When CdSiS3 (R-3) is calculated with PBEsol, the calculated VBM–CBM gap is 1.25 eV.

We ran GW (G0W0@HSE06) on Al2BaSiSe6 (P1) ((010) in-plane biaxial strain of -1.2%) and found that its calculated VBM–CBM gap is 3.86 eV.

We ran PBEsol+SOC on LiFeZr2O6 (R3) and found that its calculated VBM–CBM gap is 0.79 eV.

We ran HSE06 on ordered CaCd0.5Zn1.5Se3 (P3m1) and found that its calculated VBM–CBM gap is 2.19 eV.

We ran HSE06 on NiCoZr2 (P2_1/m) (at 4 GPa) and found that its calculated VBM–CBM gap is 0.00 eV.

When In2YLaS6 (Pmn2_1) is calculated with LDA, the calculated VBM–CBM gap is 1.52 eV.

We ran TASK on ordered Cd0.75Hg0.25S0.5Se0.5 (R3m) ((10-10) in-plane biaxial strain of +1%) and found that its calculated VBM–CBM gap is 1.21 eV.

We ran HSE06 on Ga2Cu2ScY (P-3m1) (at 3 GPa) and found that its calculated VBM–CBM gap is 0.00 eV.

When In4Co2Fe (I4/mmm) is calculated with PBEsol+DMFT, the calculated VBM–CBM gap is 0.00 eV.

When AuRb5O2Te (P4/mmm) is calculated with HSEsol, the calculated VBM–CBM gap is 2.36 eV.

We ran HISS on NiPtSr (Imma) and found that its calculated VBM–CBM gap is 0.00 eV.

When Li4BaSb2 (R-3m) (on the lattice of Li4BaAs2) is calculated with HSE06, the calculated VBM–CBM gap is 0.65 eV.

We ran r2SCAN+rVV10 on ZnMgAsI (R-3m) and found that its calculated VBM–CBM gap is 1.26 eV.

We ran HSE06 on SnAg2BeTe4 (I-42m) (under +1.5% shear between [100] and [001]) (remark: doubtful) and found that its calculated VBM–CBM gap is 0.36 eV.

We ran MS2 on marcasite-type RuAs2 ([001] axis strained uniaxially by +1%) and found that its calculated VBM–CBM gap is 0.49 eV. In experiments on unstrained RuAs2 (Pnnm), the band gap is 0.69 eV (powder, temperature-dependent resistivity).

We ran HSE06 on Lu2C3N6 (R32) and found that its calculated VBM–CBM gap is 4.96 eV.

We ran WC on PdTa2 (P4/nmm) and found that its calculated VBM–CBM gap is 0.00 eV.

We ran r2SCAN on B4P2NSb (P-4m2) and found that its calculated VBM–CBM gap is 0.00 eV.

When Pd3Pt (Cmmm) is calculated with PBEsol+DMFT, the calculated VBM–CBM gap is 0.00 eV.

When ordered Hg0.2Cd0.8Se0.8Te0.2 (Imm2) is calculated with LAK, the calculated VBM–CBM gap is 0.77 eV.

We ran DD-r2SCANH on Si2C3 (I-4m2) (at 2.5 GPa) and found that its calculated VBM–CBM gap is 2.36 eV.

We ran HISS on KH3N3C3O3Cl (R3m) and found that its calculated VBM–CBM gap is 6.99 eV.

When GaAl2B2P5 (Cm) is calculated with HSE06, the calculated VBM–CBM gap is 1.16 eV.

When BiNi2In2Sb (P-4m2) is calculated with HSE06, the calculated VBM–CBM gap is 0.00 eV.